Within r²SCAN, stannite Cu2HgSnSe4 (I-42m) is found to have a unit cell dimension a of 5.868 Å, a lattice parameter c of 11.48 Å, a density of 6.402 g/cm^3, an average nearest-neighbor distance ⟨dNN⟩ of 2.474 Å, a shortest Hg–neighbor distance in the first coordination shell of 2.688 Å and a longest center-to-vertex distance in the Hg coordination polyhedron of 2.688 Å. In the lab, it shows a = 5.829 Å (powder X-ray diffraction) and a density of 6.45 g/cm³ (tetragonal).
IrCo2 (P-3m1) (P = 10 GPa) was studied in GGA-PBEsol (remark: not the ground state), where its unit cell dimension a equals 2.569 Å, its lattice parameter c equals 6.051 Å, its density equals 14.89 g/cm^3, its average nearest-neighbor distance ⟨dNN⟩ equals 2.443 Å, its shortest Ir–neighbor distance in the first coordination shell equals 2.566 Å and its longest center-to-vertex distance in the Ir coordination polyhedron equals 2.569 Å.
Within GGA-PBE, Ba2La3Ni3Si4 (P-62m) is found to have a unit cell dimension a of 8.937 Å and a lattice parameter c of 4.331 Å.
NaSbO2 (P4mm) (+1% isotropic strain within the (110) plane) was studied in GGA-PBEsol (remark: doubtful), where its unit cell dimension a equals 3.917 Å, its lattice parameter c equals 3.952 Å and its density equals 4.841 g/cm^3.
Within r²SCAN, Cu2CdSnO4 (P-3m1) (+1.6% biaxial strain in the (11-20) plane) is found to have a unit cell dimension a of 3.435 Å, a lattice parameter c of 11.73 Å, a density of 5.952 g/cm^3, an average nearest-neighbor distance ⟨dNN⟩ of 1.918 Å, a shortest Sn–neighbor distance in the first coordination shell of 2.206 Å and a longest center-to-vertex distance in the Sn coordination polyhedron of 2.236 Å.
Within DFT-LDA, SrFe2ZrO6 (P4/mmm) is found to have a unit cell dimension a of 3.658 Å, a lattice parameter c of 7.370 Å, a density of 6.508 g/cm^3, an average nearest-neighbor distance ⟨dNN⟩ of 1.975 Å, a shortest O–neighbor distance in the first coordination shell of 1.834 Å and a longest center-to-vertex distance in the O coordination polyhedron of 1.855 Å.
Within PBE+U, Eu2CoC4 (Ibam) is found to have a unit cell dimension a of 7.605 Å, a cell length b of 10.89 Å and a lattice parameter c of 5.232 Å.
Within r²SCAN, MoV3O8 (C2/m) is found to have a unit cell dimension a of 9.220 Å, a cell length b of 5.766 Å, a lattice parameter c of 4.604 Å, a density of 5.112 g/cm^3, an average nearest-neighbor distance ⟨dNN⟩ of 1.933 Å and a lattice parameter β (conventional cell) of 90.74 deg.
Within r²SCAN, α-WP2 is found to have a unit cell dimension a of 8.481 Å, a cell length b of 3.191 Å, a lattice parameter c of 7.475 Å, a density of 9.252 g/cm^3, an average nearest-neighbor distance ⟨dNN⟩ of 2.384 Å and a lattice parameter β (conventional cell) of 119.3 deg. In experiments on WP2 (C2/m), a = 8.49, b = 3.162, c = 7.456 Å (alpha, monoclinic OsGe2-type, single crystal, single-crystal X-ray diffraction, on the paper's own axes) and the density is 9.3 g/cm³ (α).
Within GGA-PBEsol, a free-standing 2D crystal of Fe2PCl is found to have a unit cell dimension a of 3.414 Å, a vertical distance between the top and bottom atoms of 3.156 Å and a longest center-to-vertex distance in the Fe coordination polyhedron of 2.414 Å.
Within GGA-PBE, Mn6Zn2BN (P4/mmm) is found to have a unit cell dimension a of 3.917 Å, a lattice parameter c of 7.651 Å, a density of 6.864 g/cm^3 and an average nearest-neighbor distance ⟨dNN⟩ of 2.079 Å.
EuAu4Si2 (P42/mmc) was studied in PBE+U, where its unit cell dimension a equals 4.510 Å and its lattice parameter c equals 26.86 Å.
SiGe7 (Cm) (P = 2 GPa) was studied in r²SCAN, where its unit cell dimension a equals 14.70 Å, its cell length b equals 3.938 Å, its lattice parameter c equals 6.820 Å, its density equals 5.096 g/cm^3, its average nearest-neighbor distance ⟨dNN⟩ equals 2.407 Å and its shortest Ge–neighbor distance in the first coordination shell equals 2.387 Å.
Within r²SCAN, ScGaGeSiO7 (P1) (-2% biaxial strain in the (001) plane) is found to have a unit cell dimension a of 4.711 Å, a cell length b of 5.077 Å, a lattice parameter c of 5.360 Å, a density of 4.492 g/cm^3, an average nearest-neighbor distance ⟨dNN⟩ of 1.729 Å and a shortest Ga–neighbor distance in the first coordination shell of 1.883 Å.
MnCr2O5 (Cmcm) was studied in PBE+U, where its unit cell dimension a equals 3.912 Å, its cell length b equals 9.667 Å and its lattice parameter c equals 9.607 Å.
Within GGA-PBEsol, MnCoSi (Pnma) is found to have a unit cell dimension a of 5.612 Å, a cell length b of 3.601 Å, a lattice parameter c of 6.780 Å, a density of 6.882 g/cm^3 and an average nearest-neighbor distance ⟨dNN⟩ of 2.309 Å. In experiments on it, a = 5.819, b = 3.691, c = 6.853 Å (diffraction, on the paper's own axes).
Within GGA-PBEsol, HfTiN2 (P4/mmm) (P = 4 GPa) is found to have a unit cell dimension a of 3.081 Å, a lattice parameter c of 4.343 Å, a density of 10.24 g/cm^3, an average nearest-neighbor distance ⟨dNN⟩ of 2.172 Å, a shortest Hf–neighbor distance in the first coordination shell of 2.172 Å and a longest center-to-vertex distance in the Hf coordination polyhedron of 2.179 Å.
Within GGA-PBE, CsH2SbO4 (P21) is found to have a unit cell dimension a of 5.163 Å, a cell length b of 7.022 Å, a lattice parameter c of 8.474 Å, a density of 3.584 g/cm^3, an average nearest-neighbor distance ⟨dNN⟩ of 1.526 Å and a lattice parameter β (conventional cell) of 104.8 deg.
Ta2O5 (C2/m) was studied in r²SCAN, where its unit cell dimension a equals 8.441 Å, its cell length b equals 6.801 Å, its lattice parameter c equals 5.554 Å, its density equals 5.990 g/cm^3, its average nearest-neighbor distance ⟨dNN⟩ equals 1.873 Å and its lattice parameter β (conventional cell) equals 129.8 deg. Measurements on Ta2O5 (phase not stated) find a density of 8.2 g/cm³ (printed as specific gravity).
Within GGA-PBEsol, Hf2TiNbN4 (Cmmm) (-0.5% isotropic strain within the (001) plane) is found to have a unit cell dimension a of 6.219 Å, a cell length b of 8.758 Å, a lattice parameter c of 3.112 Å, a density of 10.85 g/cm^3, an average nearest-neighbor distance ⟨dNN⟩ of 2.170 Å and a shortest N–neighbor distance in the first coordination shell of 2.140 Å.
LaYCo4P4 (C2/m) (+2% biaxial strain in the (001) plane) was studied in GGA-PBE, where its unit cell dimension a equals 10.63 Å, its cell length b equals 3.978 Å, its lattice parameter c equals 7.741 Å, its density equals 6.432 g/cm^3, its average nearest-neighbor distance ⟨dNN⟩ equals 2.399 Å and its shortest Co–neighbor distance in the first coordination shell equals 2.210 Å.
MgZn3O4 (Pm) was studied in GGA-PBEsol, where its unit cell dimension a equals 5.193 Å, its cell length b equals 3.256 Å, its lattice parameter c equals 5.609 Å, its density equals 4.979 g/cm^3, its average nearest-neighbor distance ⟨dNN⟩ equals 1.971 Å and its lattice parameter β (conventional cell) equals 90.01 deg.
Sr3ZrSn2O9 (Cmmm) (-1% biaxial strain in the (010) plane) was studied in GGA-PBEsol, where its unit cell dimension a equals 5.712 Å, its cell length b equals 17.44 Å, its lattice parameter c equals 4.061 Å, its density equals 6.040 g/cm^3, its average nearest-neighbor distance ⟨dNN⟩ equals 2.188 Å and its shortest Sr–neighbor distance in the first coordination shell equals 2.820 Å.
CdZn3Te4 (Amm2) was studied in GGA-PBE, where its unit cell dimension a equals 4.432 Å, its cell length b equals 8.878 Å, its lattice parameter c equals 12.57 Å, its density equals 5.500 g/cm^3, its average nearest-neighbor distance ⟨dNN⟩ equals 2.693 Å and its shortest Zn–neighbor distance in the first coordination shell equals 2.659 Å.